First-principles data

Crystal & Space group & Case & Theory & Remark & VBM depth below vacuum [eV] & observed \\
\hline
wurtzite GaAs & P63mc & (10-10) surface, 3.4 Å film & HSE06@PBE & - & 5.7 & GaAs (F-43m): ionisation energy 5.56 eV \\
(11$\bar{2}$0)-oriented rhombohedral Al$_4$PAs$_2$Sb surface & No. 160 & 10.2 Å slab & DFT-r2SCAN & - & 5.2 & - \\
monoclinic CrPSe$_4$ & No. 12 & ultrathin sheet, number of layers: 1 & DFT-HSE06 & - & 6.0 & - \\
WSe$_2$ & - & neutral antisite selenium on the tungsten sublattice (Se$_{\mathrm{W}}$) in a sheet, 36-atom simulation cell & PW91 & - & 4.8 & - \\
(11$\bar{2}$0)-oriented trigonal MgCdSSe surface & No. 156 & 8.3 Å slab & BLYP & - & 6.0 & - \\
(001)-oriented monoclinic ZrS$_2$ surface & No. 14 & 15.6 Å slab & HSE06@PBE & - & 5.9 & ZrS2 (P-3m1): ionisation energy 6.9 eV (single crystal, (001) face, photoemission threshold) \\
ordered GaSe$_{0.5}$S$_{0.5}$ & - & ultrathin sheet & MS2 & doubtful & 6.4 & - \\
(11$\bar{2}$0)-oriented trigonal HgZn$_2$SeTe$_2$ surface & No. 156 & 6.4 Å slab & DFT-PBEsol & - & 5.3 & - \\
TlGaSeTe & P4/mbm & (100) surface, 4.2 Å film & DFT-PBE & - & 5.4 & - \\
(110)-oriented zinc-blende SnC surface & - & slab thickness 10.7 Å, H-passivated & DFT-PBE & - & 4.5 & - \\
CdSe & - & thin film exposing the (110) face, around 9 Å in thickness & DFT-PBE & - & 5.7 & - \\
(110)-oriented fluorite-type SrCl$_2$ surface & - & 7.3 Å slab & HSE06@PBE & - & 7.0 & - \\
(010)-oriented CaC$_2$-II surface & No. 15 & 8.2 Å slab & DFT-HSE06 & - & 6.2 & - \\
marcasite FeS2 & Pnnm & (010) surface, 13.5 Å film & DFT (LDA) & doubtful & 5.3 & - \\
BSb & - & silicon on the boron site (Si$_{\mathrm{B}}$) in a sheet, 1 out of 16 & DFT-PBEsol & - & 4.7 & - \\
LuF3 & P-3m1 & (10-10) surface, 13.4 Å film & LAK & - & 9.5 & - \\
monoclinic Ga4TeSeS2 & Cm & sheet, 2L & MS2 & doubtful & 5.7 & - \\
ordered GaAs$_{0.4}$Sb$_{0.6}$ & - & thin film exposing the (100) face, slab thickness ca. 8 Å, Miller indices {110} referred to the underlying cubic lattice & DFT (LDA) & - & 4.9 & - \\
In4AlP4As & R3m & (11-20) surface, 6.2 Å film & DFT-PBE & - & 5.4 & - \\
KBiS2 & R-3m & (11-20) surface, 6.2 Å film & PBEsol+D3(BJ) & - & 4.2 & - \\
ZnP2 & P41212 & (001) surface, 13.8 Å film & DFT-PBEsol & - & 5.0 & - \\
wurtzite MgO & P63mc & (10-10) surface, 8.6 Å film & HSE03 & - & 6.4 & MgO (Fm-3m): ionisation energy 9.1 eV (UPS) \\
monoclinic As$_2$Se$_3$ & No. 12 & ultrathin sheet, 2-layer slab & HSE03 & doubtful: the step to a band edge, which was taken from another method's bands, may not hold here & 5.5 & - \\
(0001)-oriented MgGeO$_3$ ilmenite surface & - & 18.3 Å slab & DFT-PBEsol & - & 5.8 & - \\